Computed values

A neutral In-on-Sb antisite in Sr2InSbO6 (P21/c) (40-atom cell) was studied in PBEsol (remark: doubtful: the moment doesn't fit the electron count, so bands are partly filled on this k-mesh), where its theoretical widest gap near the Fermi level equals 2.107 eV and its theoretical gap between filled and empty levels equals 0.000 eV. As measured, undoped Sr2InSbO6 (P21/c) has a band gap of 4.2 eV (powder, diffuse reflectance).

AgInHfS3 (Cmcm, no. 63) was studied in HSE06, where its theoretical band gap equals 1.33 eV.

Within SCAN+rVV10, antimony-site sulfur (S_{Sb}) (site 3 of 3) in Ga7AsSb6 (Imm2, no. 44) (1 out of 12) is found to have a theoretical gap between filled and empty levels of 0.000 eV.

SmScSi (I4/mmm) was studied in PBEsol, where its net magnetic moment equals 2.01 μB per atom.

Within PET-OMat-S (machine-learned potential), VFe2Pb3 (Cmmm, no. 65) is found to have a formation energy of 0.35 eV per atom.

Within MACE-MPA-0+D3(BJ) (machine-learned potential), BaSrCu2O3 (P-1, no. 2) is found to have a formation energy of -1.77 eV per atom.

Within PBEsol, a (11-20) film of PdSe2 (about 8 Å thick, with Pt for the outermost Pd) is found to have a mean distance to the nearest neighbour of 2.462 Å, a height between the outermost atoms of 5.925 Å and a distance from a replaced site to the nearest atom of the rest of the film of 2.430 Å.

Ni2Ge (dinickel germanide) (P-62m, no. 189) was studied in r2SCAN+rVV10+SOC, where its density of states within about 0.4 eV of the Fermi level equals 0.445 states/eV per atom.

Aluminum-site scandium (Sc_{Al}) in chalcopyrite silver aluminum selenide (1 out of 10) was studied in HSE06, where its theoretical widest gap near the Fermi level equals 2.396 eV and its theoretical gap between filled and empty levels equals 2.396 eV. Experiment gives undoped AgAlSe2 (I-42d) a band gap of 2.5 eV.

In8P6AsSb (Amm2, no. 38) was studied in r²SCAN, where its lattice constant a equals 8.507 Å, its lattice constant b equals 8.508 Å and its lattice constant c equals 12.01 Å.

Co2PtNi3Al6 (P2/m, no. 10) was studied in PBEsol, where its net magnetic moment equals 0.09 μB per atom.

CrMnSb2O8 (Cmmm, no. 65) was studied in HSE12s (remark: not the ground state), where its net magnetic moment equals 0.58 μB per atom.

Within PET-OMAD-S (machine-learned potential), sulfur-site chlorine (Cl_{S}) (site 7 of 10) in Ta3NbMoS10 (Cm, no. 8) (1 out of 30) (remark: doubtful: it includes the strain energy of another functional's geometry) is found to have a substitution energy of -0.61 eV.

Within PBEsol, In substituting for Y in ThSi2-type YSi2 (I41/amd) (1 in 10) is found to have a density of states within about 0.4 eV of the Fermi level of 0.420 states/eV per atom.

A neutral tantalum vacancy (V_{Ta}) (site 1 of 2) in Ta2WMoSe8 (P1, no. 1) (vs. pure elements, 24 atoms/cell) was studied in r²SCAN (remark: doubtful: it includes the strain energy of another functional's geometry), where its formation energy equals 4.78 eV.

The (101) surface of TaNb4Ru5 (P4/m) (11.2 Å film) was studied in PBEsol, where its density of states within about 0.2 eV of the Fermi level equals 0.863 states/eV per atom.

A neutral fluorine vacancy (V_{F}) (site 2 of 2) in SnI2O6F2 (P21, no. 4) (vs. pure elements, 44 atoms/cell) was studied in rVV10 (remark: doubtful: the cell isn't fully relaxed), where its formation energy equals 4.19 eV.

Within r²SCAN, a neutral oxygen vacancy (V_{O}) in PuO2 (plutonium dioxide) (Fm-3m, no. 225) (24 atoms per supercell) (remark: doubtful: the cells may be in different spin or electronic states, so their differences needn't come from the stated change) is found to have a density of states within about 0.4 eV of the Fermi level of 0.534 states/eV per atom.

CaLa2ThN4 (I4/mmm, no. 139) was studied in r²SCAN, where its mean electron effective mass equals 0.35 electron masses.

A neutral ruthenium-on-iron antisite defect (Ru_{Fe}) in RuFeP4 (P2/m, no. 10) (vs. pure elements, 24 atoms/cell) was studied in MS-B86bl (remark: doubtful: it includes the strain energy of another functional's geometry), where its formation energy equals -0.24 eV.

Oxygen-site nitrogen (N_{O}) in CaBiO2I (Cmcm, no. 63) (1 out of 12) was studied in r2SCAN+D3(BJ)-ATM, where its net spin moment of the cell equals 1 μB and its largest spin moment on one atom equals 0.681 μB.

A neutral calcium-on-aluminum antisite defect (Ca_{Al}) (next to 10 Al) in CaRhAl11 (P-1, no. 2) (vs. pure elements, 26 atoms/cell) was studied in HSE06 (remark: doubtful: it includes the strain energy of another functional's geometry), where its formation energy equals 1.53 eV.

Within EAM (force field), the (110) surface of TiCoAgAl (P4mm, no. 99) (8.0 Å thin film) is found to have a surface energy of 1.29 J/m².

Within PBEsol, V4Co4Si3Ge (P-43m, no. 215) is found to have a bulk modulus of 206 GPa.